PET-OMAD-S (machine-learned potential) gives Bi3Sb (Pm) (remark: without LO-TO splitting) a highest-frequency Γ mode without LO–TO splitting of 114 cm-1.
DFT-PBEsol gives ordered In0.5Al0.5N (R-3m) (remark: without LO-TO splitting) a highest-frequency Γ mode without LO–TO splitting of 607 cm-1.
SevenNet-l3i5 (machine-learned potential) gives Ag2AuInNi (R3m) (remark: without LO-TO splitting) a highest-frequency Γ mode without LO–TO splitting of 212 cm-1.
Measurements on unstrained Sb2Te3 (rhombohedral, R-3m) find a highest zone-centre phonon of 165 cm⁻¹ (Raman spectroscopy). r²SCAN+rVV10 gives Sb2Te3 (R-3m) (ε_biax = -1.5% in the (0001) plane) (remark: without LO-TO splitting) a highest-frequency Γ mode without LO–TO splitting of 179 cm-1.
DFT-PBEsol predicts that ordered CuIn0.5Ga0.5O2 (P2/m) (remark: without LO-TO splitting) has a highest-frequency Γ mode without LO–TO splitting of 679 cm-1.
Experiment gives unstrained O2Pb (P42/mnm) a highest zone-centre phonon of 653 cm⁻¹ (Raman). PET-OMAD-S+D3(BJ) (machine-learned potential) gives α-O2Pb (ε_biax = +2% in the (100) plane) (remark: without LO-TO splitting) a highest-frequency Γ mode without LO–TO splitting of 593 cm-1.
In the lab, Ge0.25Si0.75 (diamond-type random alloy, Fd-3m) shows a highest zone-centre phonon of 502 cm⁻¹ (film, 300 K, Raman scattering). PET-OMAD-S (machine-learned potential) gives ordered Ge0.25Si0.75 (R-3m) (remark: without LO-TO splitting) a highest-frequency Γ mode without LO–TO splitting of 525 cm-1.
PET-MAD-S 1.6 (machine-learned potential) predicts that ordered HgS0.25Se0.75 (P3m1) (remark: without LO-TO splitting) has a highest-frequency Γ mode without LO–TO splitting of 239 cm-1.
PET-OMat-S (machine-learned potential) gives a 2D form of Cl6LuY (in-plane ε_xx = ε_yy = +1.5%) (remark: without LO-TO splitting) a highest-frequency Γ mode without LO–TO splitting of 273 cm-1.
optB86b-vdW predicts that FeZn (Pm-3m) (remark: without LO-TO splitting) has a highest-frequency Γ mode without LO–TO splitting of 265 cm-1.
AM05 predicts that MgSc2C2 (P-6m2) (+1% biaxial strain in the (0001) plane, other dimensions held) (remark: without LO-TO splitting) has a highest-frequency Γ mode without LO–TO splitting of 583 cm-1.
GFN1-xTB (tight binding) gives Al3As2P (Imm2) (remark: without LO-TO splitting) a highest-frequency Γ mode without LO–TO splitting of 404 cm-1.
SevenNet-0+D3(BJ) (machine-learned potential) gives BiSbS2I2 (Pmn21) (+0.5% uniaxial strain along [100]) (remark: without LO-TO splitting) a highest-frequency Γ mode without LO–TO splitting of 281 cm-1.
When Si3N4 (P63/m) is measured, the highest zone-centre phonon is 1047 cm⁻¹ (Raman). r²SCAN+D4 gives γ-Si3N4 (Fd-3m) (remark: without LO-TO splitting) a highest-frequency Γ mode without LO–TO splitting of 990 cm-1.
PET-OMat-S (machine-learned potential) gives BeInP (P4/nmm) (remark: without LO-TO splitting) a highest-frequency Γ mode without LO–TO splitting of 520 cm-1.
DFT-PBE predicts that FePb2 (P4_2/mnm) (remark: doubtful; without LO-TO splitting) has a highest-frequency Γ mode without LO–TO splitting of 224 cm-1.
PET-OMat-S (machine-learned potential) gives Cd3Pb2Se4Te (Cm) (remark: without LO-TO splitting) a highest-frequency Γ mode without LO–TO splitting of 171 cm-1.
DFT-PBE gives corundum-type O3Rh2 (ε_biax = +1% in the (0001) plane) (remark: without LO-TO splitting) a highest-frequency Γ mode without LO–TO splitting of 579 cm-1.
SevenNet-l3i5 (machine-learned potential) gives Zr2Ta3NbN6 (P-6m2) (remark: without LO-TO splitting) a highest-frequency Γ mode without LO–TO splitting of 707 cm-1.
DFT-PBE gives Al2O6ScY (I-42m) (remark: without LO-TO splitting) a highest-frequency Γ mode without LO–TO splitting of 794 cm-1.
PBEsol+D3 predicts that famatinite Ga0.75Al0.25As (remark: without LO-TO splitting) has a highest-frequency Γ mode without LO–TO splitting of 366 cm-1.
GFN1-xTB (tight binding) predicts that In5GaP6 (P3m1) (remark: without LO-TO splitting) has a highest-frequency Γ mode without LO–TO splitting of 361 cm-1.
DFT-PBEsol predicts that IrRu (P4/mmm) (remark: without LO-TO splitting) has a highest-frequency Γ mode without LO–TO splitting of 180 cm-1.
DFT (LDA) predicts that hexagonal B2Nb (remark: without LO-TO splitting) has a highest-frequency Γ mode without LO–TO splitting of 813 cm-1.
DFT-PBEsol predicts that delta-AuSn (P6_3/mmc) (shear strain of +3% between the [0001] and [11-20] directions) (remark: without LO-TO splitting) has a highest-frequency Γ mode without LO–TO splitting of 162 cm-1.
PET-MAD-S 1.6 (machine-learned potential) gives AlGaInSb3 (P3m1) (remark: without LO-TO splitting) a highest-frequency Γ mode without LO–TO splitting of 313 cm-1.
MACE-MPA-0 (machine-learned potential) predicts that Cu2P2Zn (I4/mmm) (remark: without LO-TO splitting) has a highest-frequency Γ mode without LO–TO splitting of 468 cm-1.
PET-OMat-S (machine-learned potential) predicts that ilmenite-type ZnSnO3 (R-3) (+1.5% biaxial strain in the (0001) plane, other dimensions held) (remark: without LO-TO splitting) has a highest-frequency Γ mode without LO–TO splitting of 559 cm-1.
PET-OMat-S (machine-learned potential) gives B1 CGe (ε_biax = -1.5% in the (001) plane) (remark: without LO-TO splitting) a highest-frequency Γ mode without LO–TO splitting of 267 cm-1.
PET-OMAD-S (machine-learned potential) predicts that Ruddlesden-Popper Ba2S4Zr (+1% biaxial strain in (001), no Poisson relaxation) (remark: without LO-TO splitting) has a highest-frequency Γ mode without LO–TO splitting of 343 cm-1.
In the lab, unstrained Mg2Si (Fm-3m) shows a highest zone-centre phonon of 267 cm⁻¹ (at 300 K). PET-OMat-S (machine-learned potential) gives cubic Mg2Si (fixed Mg2Ge cell) (remark: without LO-TO splitting) a highest-frequency Γ mode without LO–TO splitting of 266 cm-1.
DFT-PBE predicts that a 2D form of ordered W0.5Mo0.5S2 (in-plane ε_xx = ε_yy = +2%) (remark: without LO-TO splitting) has a highest-frequency Γ mode without LO–TO splitting of 436 cm-1.